Calculated properties

[HSEsol] In3PAs2 [P3m1]: calculated minimum vertical band gap = 0.501 eV [experiment: In3PAs2 (alloy, F-43m): band gap 0.7 eV (0 K, transmission edge and photoluminescence)]
[DFT-r2SCAN] ordered TaTe0.25Se1.75 [P3m1, trigonal]: density of states N(E) averaged over approximately EF ± 0.4 eV = 0.635 states/eV per atom
[DFT-PBE] Mn12Tb2P7 [P-6, hexagonal]: E_form = -0.7 eV/atom
[PET-OMat-S (machine-learned potential)] WMo2Ni2 [C2/m], -1% uniaxial strain along [100]: strain energy = 1.323 meV/atom, uniaxial stress (tension positive) = -3.066 GPa
[SevenNet-0 (machine-learned potential)] PdFeB2 [Amm2, orthorhombic] (remark: doubtful: it relaxed to a cell whose proportions differ from the given one's by over 8%): E_form = -0.1 eV/atom
[optB88-vdW] beta-mercury (remark: doubtful: it relaxed to a cell whose proportions differ from the given one's by over 8%): average volume per atom = 29 Å^3/atom [experiment: Hg (P21/c): volume 45.13 Å³/atom (diffraction)]
[DFT-PBE] Co3O4 [Fd-3m] (remark: not the ground state): lattice parameter along the a axis = 8.101 Å, ρ = 6.018 g/cm3, mean nearest-neighbour (NN) spacing = 1.928 Å [experiment: a = 8.086 Å (spinel), density 6.07 g/cm³ (cubic, 298 K)]
[GFN1-xTB (tight binding)] ordered Sn0.25Si0.75C [Amm2, orthorhombic]: bulk modulus B = 194 GPa
[DFT-PBEsol] ordered In0.4Ga0.2Al0.4P [R3m, rhombohedral], -1% biaxial strain in the (10-10) plane: cell parameter along the c axis = 48.33 Å, ρ = 3.835 g/cm3, mean nearest-neighbour (NN) spacing = 2.381 Å, shortest bond length from P to its first coordination sphere = 2.334 Å, d_max from P to its first coordination shell = 2.528 Å, strain perpendicular to the (10-10) plane = 0.739 %
[GW (G0W0 from PBE)] FeSi-type ruthenium monosilicide, at 6 GPa (remark: doubtful: the step to a band edge, which was taken from another method's bands, may not hold here): calculated bandgap = 0.4 eV [experiment: RuSi (P213) at ambient pressure: band gap 0.26 eV (electrical transport)]
[SevenNet-0 (machine-learned potential)] KNaGa2O4 [P-1]: average volume per atom = 12 Å^3/atom
[DFT-PBEsol] CrNiBa2O6 [P4/mmm, tetragonal]: net magnetic moment μ = 0.1 Bohr magnetons per atom